First-principles data

rhombohedral Al2ScIn2N5 (R3m, rhombohedral)
functional: PET-OMat-S (machine-learned potential)
cell volume per atom: 13.6 Å³/atom

tetragonal TiHf2CN2 (I4mm, tetragonal), under biaxial strain of -0.5% in the (001) plane
functional: MACE-MPA-0 (machine-learned potential)
cell volume per atom: 11.2 Å³/atom

orthorhombic MoW3S8 (Imm2, orthorhombic), under biaxial strain of -3% in the (010) plane
functional: PBE+D3(BJ)
reciprocal of the direction-averaged inverse hole effective mass: 0.809 m₀
ΔE vs. the undeformed cell: 30.75 meV per atom
average of the two in-plane principal stresses (tension taken as positive): -9.957 GPa

orthorhombic TiNbHfO6 (Imm2, orthorhombic)
functional: MACE-MPA-0 (machine-learned potential)
ΔH_f: -3.02 eV/atom

SnWO5 (Pmn21), -3% biaxial strain in the (001) plane
functional: DFT-PBE
cell volume per atom: 14.2 Å³/atom

tetragonal Ru2NbTi (P4/mmm, tetragonal)
functional: MS2
electronic DOS in a window of about ±0.2 eV centered on the Fermi energy: 0.671 states/eV per atom
Fermi-surface average of v_F: 3.777 10⁵ m/s

monoclinic NiPS3 (C2/m, monoclinic)
functional: HSEsol
calculated minimum vertical band gap: 2.869 eV
largest local magnetic moment (spin contribution): 1.536 Bohr magnetons
expt.: optical gap = 1.6 eV (monoclinic), ordered moment = 1.05 μB (monoclinic layered honeycomb, for Ni, quoted from earlier experiment)

vacancy-ordered double perovskite Cs2TeCl6 (Fm-3m)
functional: DFT-PBEsol
cell volume per atom: 31.5 Å³/atom
expt.: volume = 31.65 Å³/atom (diffraction)

tetragonal ZrSe2 (I4_1/amd, tetragonal)
functional: hybrid DFT (HSE06)
calculated band gap E_g: 0.55 eV
expt.: ZrSe2 (1T, P-3m1): band gap = 1.2 eV

orthorhombic tridymite (SiO2) (C222_1, orthorhombic), under biaxial strain of +2% in the (001) plane
functional: DFT-PBE
cell parameter a: 5.144 Å
lattice constant b: 9.075 Å
unit-cell parameter c: 8.403 Å
ρ_calc: 2.035 g/cm3
⟨d_NN⟩: 1.621 Å
shortest Si–neighbor distance in the first coordination shell: 1.616 Å
expt.: SiO2 (C2221): a = 5.034, b = 8.755, c = 8.212 Å (diffraction, on the paper's own axes); unstrained SiO2 (α-tridymite, C2221): density = 2.26 g/cm³

Mo2SSe3, freestanding sheet
functional: WC
calculated minimum vertical band gap: 1.605 eV

trigonal InPdNiAu (P3m1, trigonal)
functional: DFT (LDA)
remark: doubtful
electronic DOS in a window of about ±0.2 eV centered on the Fermi energy: 0.837 states/eV per atom
Fermi-surface average of v_F: 3.344 10⁵ m/s

trigonal Au3Sb4Sn2 (P-3m1, trigonal)
functional: DFT-PBEsol
electronic DOS in a window of about ±0.2 eV centered on the Fermi energy: 0.387 states/eV per atom

trigonal PtCuAg (P3m1, trigonal)
functional: PET-OMat-S (machine-learned potential)
frequency of the lowest Γ-point optical mode (negative values denote imaginary frequencies): 65.22 cm⁻¹

monoclinic WNb3O8 (C2/m, monoclinic), -0.75% [010] uniaxial strain
functional: DFT-PBEsol
cell volume per atom: 11.4 Å³/atom

SnZrTe4, freestanding sheet
functional: HSEsol
calculated band gap E_g: 0.00 eV